trititanium pentaoxide [Cmcm, no. 63], (001) surface, slab thickness = 14.9 Å / r2SCAN meta-GGA (remark: doubtful) / work function Φ: 3.1 eV
rutile vanadium(IV) oxide, (100) surface, slab thickness = 11.3 Å / DFT (PBEsol) / work function Φ: 5.8 eV [lab value: VO2 (P21/c): work function = 4.81 eV]
B2 RuTi [Pm-3m], (110) surface, 13.1 Å film / revPBE / work function Φ: 4.3 eV
epsilon-InAu₃, (100) surface, slab thickness = 4.7 Å / DFT (PBE) / work function Φ: 4.6 eV
titanium(IV) telluride, Sb_Ti defect in a sheet, 14.3% Sb doping / DFT-LDA / work function Φ: 5.0 eV
GaTlSeTe [R3m, no. 160], two-dimensional structure, 1L nanosheet / PBE+D3 (remark: doubtful) / work function Φ: 4.8 eV
C40 vanadium disilicide, (0001) surface, slab thickness = 10.6 Å / r2SCAN meta-GGA (remark: doubtful) / work function Φ: 4.1 eV [lab value: VSi2 (P6222): work function = 3.2 eV (298 K)]
cerium trialuminide, slab model of the (111) surface, t ≈ 10 Å, outermost Ce atoms replaced with La / DFT (PBEsol) / work function Φ: 3.2 eV
Mo₂Nb [Fmmm, no. 69], (100) surface, slab thickness = 4.8 Å / DFT (PBE) / work function Φ: 3.7 eV
C54 titanium disilicide [Fddd, no. 70], (010) surface, slab thickness = 10.2 Å / DFT (PBE) / work function Φ: 4.6 eV [lab value: TiSi2 (Fddd): work function = 3.95 eV]
CuNi3Sn2, (001) film, about 13 Å thick ({001} on the underlying tetragonal axes) / DFT-LDA / work function Φ: 4.6 eV
Cr₃Te₄ [C2/m, no. 12], (001) surface, slab thickness = 6.1 Å / DFT (PBE) / work function Φ: 4.8 eV [lab value: Cr3Te4 (C2/m): work function = 5.49 eV (film, 7 nm, synchrotron photoemission)]
TaSTe [R3m], sheet, 2 layers / DFT-LDA (remark: doubtful) / work function Φ: 4.5 eV
In₆CuAg [C2/m, no. 12], (110) surface, slab thickness = 7.8 Å / DFT (PBE) / work function Φ: 3.9 eV
BiSbTe₃, V_Sb⁰ defect in a sheet, calculated in a cell of 20 atoms / DFT (PBE) (remark: doubtful) / work function Φ: 4.4 eV
rock-salt manganese monoxide, (110) surface, slab thickness = 7.9 Å / DFT (PBE) (remark: not the ground state) / work function Φ: 3.4 eV
AlGaCu [F4̄3m, no. 216], (110) surface, slab thickness = 8.1 Å / DFT-LDA / work function Φ: 4.9 eV
TaGaTe₄ [P2/m, no. 10], two-dimensional structure, 2-layer stack / PBE+rVV10L / work function Φ: 4.9 eV
PdAu, (11-20) film, about 7 Å thick ({110} on the underlying cubic axes), with Pt for the outermost Pd / r2SCAN meta-GGA / work function Φ: 5.0 eV
trigonal tellurium [P3₁21, no. 152], (0001) surface, slab thickness = 9.9 Å / PBEsol+D3 / work function Φ: 4.5 eV [lab value: Te (P3121): work function = 4.7 eV (contact potential)]
SnSi4C3Ge2 [R3m], (11-20) surface, 5.3 Å film / DFT (PBE) / work function Φ: 4.5 eV
gamma′-trinickel aluminide [Pm3̄m, no. 221], (111) surface, slab thickness = 6.1 Å / r2SCAN meta-GGA (remark: doubtful) / work function Φ: 4.8 eV
MgAg [R-3m], (11-20) surface, 8.9 Å film / BLYP / work function Φ: 2.7 eV
Ag₂Pd, slab model of the (001) surface, slab thickness ca. 9 Å, Miller indices {110} in the underlying cubic lattice, Li substitution at the outermost Ag positions / DFT (PBE) / work function Φ: 3.1 eV
Sb₂SeTe₂, V_Sb⁰ defect (next to 3 Se and 3 Te) in a sheet, calculated in a cell of 35 atoms / DFT (PBEsol) (remark: doubtful) / work function Φ: 5.5 eV
MoW₂Nb₂ [C2/m, no. 12], (100) surface, slab thickness = 19.4 Å / DFT (PBEsol) / work function Φ: 3.3 eV
NbTaC₂ [P6̄m2, no. 187], (112̄0) surface, slab thickness = 9.2 Å / RPBE / work function Φ: 3.8 eV
nickel(II) selenide, slab model of the (112̄0) surface, t ≈ 10 Å, outermost Se atoms replaced with S / DFT (PBEsol) / work function Φ: 5.2 eV
NbTiSi₄ [F222, no. 22], (110) surface, slab thickness = 6.2 Å / r2SCAN+SOC / work function Φ: 4.2 eV
WC-type NbN [P-6m2], (11-20) surface, 8.9 Å film / DFT (PBE) / work function Φ: 4.1 eV [lab value: NbN (phase not stated): work function = 3.92 eV]
TiHfSi₂ [Pmc2₁, no. 26], (010) surface, slab thickness = 10.3 Å / DFT (PBE) / work function Φ: 3.9 eV
TlAuSe₂ [I4̄m2, no. 119], (100) surface, slab thickness = 9.2 Å / r2SCAN+rVV10 / work function Φ: 4.8 eV